Calculated properties

We ran DFT-HSE06 on Ni2LuYSb2 (P-4m2) (1 + 1 superlattice) and found that its calculated band-gap energy is 0.39 eV.
When MnHgSeTe (P3m1) is calculated with DFT-r2SCAN (remark: not the ground state), the DOS within ~0.4 eV of EF is 0.039 states/eV per atom, the spin polarization around the Fermi energy is 53.28 % and the largest local magnetic moment (spin contribution) is 4.483 μB.
We ran PET-OMat-S+D3(BJ) (machine-learned potential) on lunar caustic (AgNO3) (R-3c) (+3% shear strain between [0001] and [11-20]) and found that its E_strained − E_unstrained is 0.409 meV per atom and its shear stress component is 0.322 GPa.
When Al2Ga2NP3 (C2) is calculated with GFN1-xTB (tight binding), the minimum optical phonon frequency ω_min at the Γ point (imaginary modes negative) is 103.8 cm-1.
We ran EAM (force field) on Al3Pt (P63/mmc) and found that its V/N is 16.9 Å3/atom.
When PdZrGe (P-6m2) is calculated with DFT-r2SCAN, the DOS within ~0.2 eV of EF is 0.379 states/eV per atom, the average vF is 5.219 10⁵ m/s, the Drude plasma energy ħω_p averaged over directions is 4.233 eV, the intraband plasma frequency ωp (E ∥ ab) is 3.302 eV, the free-carrier plasma energy in the c direction is 5.653 eV and the direction-averaged ρλ is 16.62 10⁻¹⁶ Ω m².
When AgMgRbTe2 (I-4m2) (-0.5% uniaxial strain along [001]) is calculated with PET-OMat-S (machine-learned potential), the V/N is 32.9 Å3/atom.
We ran EV93 on WMnSr2O6 (I4/m) (remark: not the ground state) and found that its largest local magnetic moment (spin contribution) is 4.424 μB. Experiment gives WMnSr2O6 (P21/c) an ordered moment of 4.54 μB (for Mn, 2.4 K, neutron powder diffraction).
We ran DFT-PBEsol on Sc3In2AlN6 (P-3m1) and found that its compression modulus is 207 GPa.
When ZrTi2Se6 (R-3) is calculated with rVV10, the C33 is 42.80 GPa, the C44 is 12.19 GPa and the ν_VRH is 0.250.
When Cd2HgZnSe4 (Pmm2) is calculated with Stillinger-Weber (force field), the isotropic shear modulus μ (Hill approximation) is 27.26 GPa, the Hill-averaged Young's modulus is 70.39 GPa, the ν_VRH is 0.291, the polycrystalline P-wave velocity is 3.824 km s⁻¹, the polycrystalline transverse sound velocity is 2.076 km s⁻¹ and the Debye temperature (elastic) is 231.4 K.
We ran r2SCAN+rVV10 on MnAlF5 (Immm) (+2.4% biaxial strain in the (100) plane) and found that its largest local magnetic moment (spin contribution) is 4.418 μB, its E_strained − E_unstrained is 10.04 meV per atom and its average in-plane normal stress (+ tensile, − compressive) is 5.311 GPa. When unstrained MnAlF5 (phase not stated) is measured, the ordered moment is 4.05 μB (for Mn, 1.2 K).
When InAu2Ca (Fm-3m) is calculated with DFT-PBEsol, the V/N is 20.6 Å3/atom.
When Na4AuBr3 (Cmmm) is calculated with DFT-r2SCAN, the orientationally averaged effective hole mass (harmonic average) is 0.821 m0.
We ran evGW@r2SCAN on chalcopyrite zinc tin diarsenide (I-42d) (-0.5% biaxial strain in the (001) plane) and found that its calculated lowest direct band-gap energy E_dir is 0.682 eV. When unstrained ZnSnAs2 (I-42d) is measured, the band gap is 0.65 eV.
We ran r2SCAN+SOC on ordered Hg0.2Cd0.8S0.2Te0.8 (R3m) (+1.6% biaxial strain in the (0001) plane) and found that its E_strained − E_unstrained is 3.862 meV per atom and its average in-plane normal stress (+ tensile, − compressive) is 1.152 GPa.
We ran DFT (LDA) on CdI2-type vanadium(II) iodide (-3% uniaxial strain along [1-100]) (remark: without LO-TO splitting) and found that its highest optical phonon frequency at Γ is 214 cm-1.
When Ge3SeTe2 (Immm) is calculated with DFT-PBEsol (remark: without LO-TO splitting), the highest optical phonon frequency at Γ is 144 cm-1.
When ordered K0.5Li0.5BeP (P-3m1) is calculated with DFT-r2SCAN, the V/N is 17.1 Å3/atom.
We ran HSEsol on Sn2ZrS2Se4 (P3m1) (-2.4% uniaxial strain along [0001]) and found that its calculated lowest direct band-gap energy E_dir is 1.573 eV.
We ran WC on HfCu2Ba2Se3S2 (C2/m) (remark: doubtful: it includes the strain energy of another functional's geometry) and found that its ΔE_mix vs. C2/m Ba2Cu2HfS5 and C2/m Ba2Cu2HfSe5 is 3.190 meV per atom.
When Pd3Pt (R-3m) is calculated with PET-OMat-S (machine-learned potential) (remark: without LO-TO splitting), the highest optical phonon frequency at Γ is 208 cm-1.
When diarsenic triselenide (As2Se3) (P-3m1) is calculated with HSE06+D3, the minimum optical phonon frequency ω_min at the Γ point (imaginary modes negative) is 26.68 cm-1.
When CdSe (P42/mnm) (+3.6% shear strain between [110] and [001]) is calculated with DFT-PBEsol, the calculated lowest direct band-gap energy E_dir is 0.609 eV. In experiments on unstrained CdSe (hexagonal, P63mc), the band gap is 1.7 eV.